According to PBE, YAl3O6 (R3) (-3.6% uniaxial strain along [0001]) has a calculated band gap of 4.96 eV. According to MS2, tetragonal Ba$_2$ZrTiO$_6$ (P4/mmm, #123) has a calculated band gap of 2.65 eV. In the lab, Ba2ZrTiO6 (alloy, Pm-3m) shows a band gap of 3.3 eV (diffuse reflectance). According to rSCAN, orthorhombic ordered TaAs$_{0.5}$P$_{0.5}$ (Imm2, #44) has a calculated band gap of 0.00 eV. According to LDA, trigonal TiSi$_2$C$_2$Sn (P3m1, #156) has a calculated band gap of 0.00 eV.